DFT results

Ca3Cu2 in P-3m1; DFT-r2SCAN; V/N: 26.7 Å3/atom
ScSeF in P63/mmc; AM05; ΘD (elastic): 434.0 K
AgCa₄ in I4/m, #87; DFT-r2SCAN; V/N: 35.7 Å3/atom
LaSc2AlN4 in Pmmm, on the lattice of YSc2AlN4; DFT-PBEsol (remark: without LO-TO splitting); highest Γ-point phonon frequency: 664 cm-1
Hf₂N₃V₂ in I4/mmm, #139; DFT-PBEsol; V/N: 11.2 Å3/atom
In₂S₃ in C2/m, #12; RS-DDH; calculated direct gap Eg,dir: 1.927 eV [measured: In2S3 (β, tetragonal, spinel type, I41/amd): smallest direct gap 2.03 eV]
Ba₃Ca₄O₇ in Immm, #71; r²SCAN+D4; directionally averaged hole effective mass (harmonic mean): 0.906 m₀
Mn₃Nb₂Sc in P4/mmm, #123; DFT-r2SCAN (remark: doubtful: the run may have ended in a false, metastable or unconverged electronic or spin state); a-axis lattice constant: 3.107 Å; length of lattice vector c: 9.435 Å; ρ_calc: 7.214 g/cm^3; mean nearest-neighbor separation: 2.633 Å; shortest bond length from Nb to its first coordination sphere: 2.560 Å; d_max from Nb to its first coordination shell: 2.741 Å
Cd₂PbRb₂Se₄ in C2/m, #12, uniaxial [010] strain of +3%, laterally clamped; DFT-PBEsol; εs: 24.6
beta-Ga2O3 in C2/m, +1% uniaxial strain along [010]; DFT-PBEsol; lowest optical phonon frequency at Γ (imaginary shown as negative): 105.5 cm-1; mean κ_lat (T = 300 K): 15.26 W/(m·K); isotopically pure lattice thermal conductivity κ_pure at 300 K, averaged over x, y and z: 15.40 W/(m·K) [measured: unstrained Ga2O3 (β, C2/m): thermal conductivity 21 W/(m K)]
CuIrPt₂ in Pmmm, #47; SevenNet-0 (machine-learned potential) (remark: doubtful: it relaxed to a cell whose proportions differ from the given one's by over 8%); formation enthalpy: -0.01 eV per atom
ordered Mg₀.₇₅Hg₀.₂₅Te in P4̄3m, #215, at 4 GPa; DFT-PBEsol; V/N: 30.8 Å3/atom
GeInSbSe in P3m1, #156; BEEF-vdW; bulk modulus K: 16 GPa
V₃W₅ in Im3̄m, #229, ε_biax = +0.75% in the (110) plane; DFT-r2SCAN; ρ_calc: 14.89 g/cm^3; mean nearest-neighbor separation: 2.675 Å; shortest bond length from W to its first coordination sphere: 2.675 Å; d_max from W to its first coordination shell: 2.701 Å; (110) out-of-plane strain: -0.719 %
Cd2SnS2Se in P3m1; DFT-PBEsol (remark: without LO-TO splitting); highest Γ-point phonon frequency: 239 cm-1
AgCu₃InMg in R3m, #160; DFT-r2SCAN; V/N: 15.5 Å3/atom
Eu₄MgSe₂Te₃ in R3m, #160; DFT-r2SCAN; V/N: 30.8 Å3/atom
BeS₄TeZn₄ in R3m, #160; PET-OMAD-S (machine-learned potential); formation enthalpy: -0.71 eV per atom
zinc-blende ZnS in F-43m; DFT-HSE06; calculated energy band gap: 3.39 eV [measured: band gap 3.54 eV (β, 300 K)]
BaMgSiSn2 in I-4m2, on the lattice of BaMgGaSn2; DFT-PBEsol (remark: without LO-TO splitting); highest Γ-point phonon frequency: 230 cm-1
GeSi10C in P3m1, -3% biaxial strain in the (0001) plane; DFT-r2SCAN (remark: without LO-TO splitting); highest Γ-point phonon frequency: 735 cm-1
Al₃Cu₂Mo₃ in P3m1, #156; revTPSS; density of states within about 0.2 eV of the Fermi energy: 0.640 states/eV per atom
AsIn₆NP₄ in P3m1, #156; PET-OMAD-S (machine-learned potential); lowest optical phonon frequency at Γ (imaginary shown as negative): 29.37 cm-1
NiSiTa in F4̄3m, #216, ε_biax = -2% in the (001) plane; HISS; density of states within about 0.2 eV of the Fermi energy: 0.435 states/eV per atom; Fermi velocity averaged over the Fermi surface: 5.763 10⁵ m/s; E_strained − E_unstrained: 11.11 meV per atom; mean in-plane stress (negative in compression): -6.652 GPa
ordered Ga₀.₅Al₀.₅P₀.₅Sb₀.₅ in P4̄m2, #115; DFT-HSE06; calculated direct gap Eg,dir: 1.033 eV
GeMg₂S₄ in I4̄2m, #121; DFT-PBEsol; CBM effective mass: 0.31 m₀
S in Cmme, #67; rVV10 (remark: doubtful: it relaxed to a cell whose proportions differ from the given one's by over 8%); V/N: 24.5 Å3/atom [measured: S (Fddd): volume 25.76 Å³/atom (298 K, diffraction)]
MgYAu2Cd2 in P-3m1; HSE12; density of states within about 0.2 eV of the Fermi energy: 0.372 states/eV per atom
AgNTi₂Zr in P4/mmm, #123; DFT (LDA) (remark: doubtful: it includes the strain energy of another functional's geometry); formation enthalpy: -0.96 eV per atom
CrCu8 in I4/mmm; DFT-PBEsol; density of states within about 0.2 eV of the Fermi energy: 0.412 states/eV per atom; spin polarization near EF: 0.87 %; Hill-averaged shear modulus GH: 56.37 GPa; VRH-averaged elastic modulus E: 151.2 GPa; elastic stiffness coefficient c11: 258.9 GPa; elastic stiffness coefficient c12: 77.40 GPa
Hg₃S₅SeZn₃ in P3m1, #156; PET-OMAD-S (machine-learned potential); V/N: 22.6 Å3/atom
8H-SiC in P63mc, +1.5% uniaxial strain along [0001]; DFT-r2SCAN; lowest optical phonon frequency at Γ (imaginary shown as negative): 114.3 cm-1; mean κ_lat (T = 300 K): 317.3 W/(m·K); phonon thermal conductivity κph in the plane normal to c at 300 K: 355.3 W/(m·K); κL,c(300 K): 241.3 W/(m·K); isotopically pure lattice thermal conductivity κ_pure at 300 K, averaged over x, y and z: 357.3 W/(m·K) [measured: unstrained SiC (4H, P63mc): thermal conductivity 345 W/(m K) (single crystal, along c, 300 K, semi-insulating); unstrained SiC (α, P63mc): thermal conductivity 490 W/(m K) (300 K), thermal conductivity 490 W/(m K) (in the basal plane)]